compound  space group  system  method  result  expt.
hexagonal BiTeCl  P63mc, #186  biaxial ε_∥ = +4.5%, (0001) plane  HSE06@PBE  calculated band gap 1.30 eV  unstrained BiTeCl (polar hexagonal layered, P63mc): band gap 0.7 eV (optical spectroscopy)
monoclinic Al2NiPt  P21, #4  biaxial ε_∥ = +1.6%, (010) plane  SCAN  volume 13.3 Å³ per atom  -
rhombohedral AlLiSe2  R-3m, #166  -  PBE+D3(BJ)  formation energy -1.06 eV per atom  -
GeSe  -  free-standing 2D crystal, +6% uniaxial strain along the shortest lattice vector  DFT-LDA  electron affinity 4.09 eV  -